First-principles data

According to OFR2, As2 Nb1 Ti2 Zr1 (Cmcm, no. 63) has an E_form of -0.9 eV atom⁻¹.

According to DFT (PBEsol), B replacing Si in Ba3 Fe3 Nb1 O14 Si2 (P321, no. 150) (1 in every 4 substituted) (remark: not the ground state) has a cell spin magnetic moment of 29 Bohr magnetons and a max. atomic spin moment ms of 3.665 Bohr magnetons.

According to HSE06 hybrid DFT, Ba4 O9 Ta2 (P63/m, no. 176) has a calculated largest energy gap near the Fermi level of 5.615 eV and a calculated ε(lowest unoccupied) − ε(highest occupied) of 5.615 eV.

According to HSE03, the Co1 Pt1 Zn2(110) surface (Fm-3m, no. 225) (film thickness 8.3 Å) (remark: doubtful: it includes the strain energy of another functional's geometry) has a surface formation energy of -0.1 J m⁻².

At the r2SCAN meta-GGA level, Co replacing Ge in A15 Mo3Ge (12.5% Co doping) shows an electronic DOS in a window of about ±0.4 eV centered on the Fermi energy of 0.552 states/eV per atom.

At the r2SCAN meta-GGA level, Pb substituting for In in InAu2Sb (Pmmn) (25% Pb) shows an electronic DOS in a window of about ±0.4 eV centered on the Fermi energy of 0.379 states/eV per atom.

At the DD-r2SCANH level, Ta replacing W (site 2 of 3) in Se2 Te4 W3 (P3m1, no. 156) (1 in every 12 substituted) shows a calculated ε(lowest unoccupied) − ε(highest occupied) of 0.000 eV.

According to PET-OMAD-S (machine-learned potential), Nb4ZnSi (P4/mcc) (remark: without LO-TO splitting) has a highest-frequency Γ mode without LO–TO splitting of 393 cm^-1.

According to DFT (PBEsol), the Cr1 Rh1(110) surface (P4/mmm, no. 123) (film thickness 7.4 Å) (remark: doubtful: the reference from which the result counts may be unsound) has a surface formation energy of 3.0 J m⁻².

At the EAM (force field) level, Ag2 Cu2 Ni7 Pd1 (P1, no. 1) shows a transverse sound velocity vt of the polycrystalline aggregate of 1.911 km/s and a ΘD (elastic) of 274.8 K.

According to r2SCAN meta-GGA, Al19 Ga3 In2 Sb24 (P31m, no. 157) (near configuration) has a calculated largest energy gap near the Fermi level of 0.725 eV and a calculated ε(lowest unoccupied) − ε(highest occupied) of 0.725 eV.

According to DFT (PBEsol), the (10-10) surface of Ca2LaGa6 (P6/mmm) (12.7 Å film) has a calculated band-gap energy of 0.0 eV.

According to DFT (PBEsol), a neutral Ga vacancy (site 5 of 7) in Ga7P3As4 (R3m) (42-atom cell) (remark: doubtful) has a cell spin magnetic moment of 0.250 Bohr magnetons and a max. atomic spin moment ms of 0.046 Bohr magnetons.

At the DFT (PBEsol) level, Cu5 Ni3 (Fmmm, no. 69) shows an electronic DOS in a window of about ±0.4 eV centered on the Fermi energy of 1.081 states/eV per atom.

According to SCAN+rVV10, Si replacing Sb (site 5 of 6) in ordered In0.5Ga0.5Sb (Pm, no. 6) (1 in every 12 substituted) (remark: doubtful: it includes the strain energy of another functional's geometry) has a substitutional energy of 0.8 eV.

According to r2SCAN+D3(BJ), the (10-10) surface of VAl5 (P6322) (4.2 Å film) has an electron work function of 4.1 eV.

At the r2SCAN meta-GGA level, Ca replacing Mg in B8 Mg1 Ta3 (P6/mmm, no. 191) (1 in every 4 substituted) shows a substitutional energy of -0.5 eV.

At the DFT-LDA level, a neutral Se monovacancy (6-fold site) in Ca6 Se8 Zr1 (Fm-3m, no. 225) (30-atom simulation cell, with respect to the elemental phases) (remark: doubtful: it includes the strain energy of another functional's geometry) shows a ΔEf of 4.7 eV.

According to r2SCAN meta-GGA, P replacing S (site 3 of 3) in Ge3 S3 Sc2 Te3 (R3m, no. 160) (16.7% P doping) has an electronic DOS in a window of about ±0.4 eV centered on the Fermi energy of 0.263 states/eV per atom.

According to r2SCAN+rVV10, Fe1 P1 Te1 (P21/c, no. 14) has a calculated minimum direct band gap of 1.095 eV.

According to DFT-LDA, the (11-20) surface of Zr4AlC2Sb (P-6m2) (6.7 Å film) has an electronic DOS in a window of about ±0.2 eV centered on the Fermi energy of 0.659 states/eV per atom.

At the r2SCAN meta-GGA level, Pt substituting for Si in FeSi2 (P4/mmm) (12.5% Pt) shows a unit-cell edge length a of 2.691 Å, a lattice parameter c of 5.219 Å, an average distance from the impurity site to the 5 nearest atoms of 2.485 Å and a volume change per atom of 3.023 %.

According to r2SCAN meta-GGA, the In2 Pd1 Pt2 Sn1 Y3(010) surface (Amm2, no. 38) (film thickness 6.6 Å) (remark: doubtful) has an electronic DOS in a window of about ±0.2 eV centered on the Fermi energy of 0.865 states/eV per atom.

At the optB88-vdW level, Co2FeSi (Fm-3m) shows an electronic DOS in a window of about ±0.4 eV centered on the Fermi energy of 1.191 states/eV per atom, a spin polarization near the Fermi level of -68.01 % and a max. atomic spin moment ms of 2.800 Bohr magnetons. As measured, it has an ordered moment of 2.6 μB (L2_1 full Heusler, for Fe, 300 K, XMCD at L2).